Calculated properties

Within r²SCAN+rVV10, orthorhombic Sn$_{3}$GeSe$_{4}$ (Cmc2$_{1}$) is found to have a directionally averaged hole effective mass (harmonic mean) of 0.425 mₑ and a mixing energy relative to SnSe and GeSe in the Pnma structure of 4.110 meV atom⁻¹.
The (11-20) surface of Ni2AuSn4 (R-3m) (4.2 Å film) was studied in r²SCAN, where its work function Φ equals 4.53 eV.
A neutral hafnium antisite on the phosphorus site in trigonal Pd$_{2}$HfP$_{2}$ (P$\bar{3}$m1) (30-site supercell, all Δμ = 0 relative to the elemental phases) was studied in LAK (remark: doubtful: it includes the strain energy of another functional's geometry), where its energy of formation equals 2.31 eV.
Within PBEsol, the (100) surface of CrRh3 (I4/mmm) (3.7 Å film) is found to have an electronic density of states near the Fermi level (within about 0.2 eV) of 1.530 states/eV per atom, a near-E$_{F}$ spin polarization of 26.42 % and a largest local magnetic moment (spin contribution) of 1.236 μB.
SrMgZn2 (R-3m) was studied in HSE06, where its electronic density of states near the Fermi level (within about 0.2 eV) equals 0.445 states/eV per atom and its ⟨v$_{F}$⟩ equals 6.802 10⁵ m/s.
Within PBEsol, HfZrSn (Pnma) is found to have a theoretical band-gap energy of 0.00 eV.
tetragonal MgSO$_{4}$ (I4$_{1}$/amd) was studied in r²SCAN, where its volume per atom equals 10.2 Å^3/atom. In the lab, MgSO4 (Pnma) shows a volume of 11.35 Å³/atom (diffraction).
Within DD-RSH-CAM, orthorhombic KH$_{8}$N$_{3}$ (C222$_{1}$) is found to have a theoretical largest E$_{g}$ near the Fermi energy of 6.216 eV and a theoretical E$_{LUMO}$ − E$_{HOMO}$ of 6.216 eV.
monoclinic Ag$_{4}$TeSe$_{3}$S$_{2}$ (Cm) was studied in HSE06, where its theoretical band-gap energy equals 0.00 eV.
A 2D sheet of orthorhombic Sn$_{2}$CdS$_{3}$ (Imm2) (1-layer slab) was studied in LDA, where its E$_{vac}$ − E$_{VBM}$ equals 4.75 eV.
tetragonal VTlCs$_{2}$Se$_{4}$ (I$\bar{4}$2m) was studied in r²SCAN, where its a equals 8.604 Å and its c-axis length equals 7.785 Å.
monoclinic PtSnZrSeS$_{5}$ (Cm) was studied in MS1, where its directionally averaged hole effective mass (harmonic mean) equals 1.065 mₑ.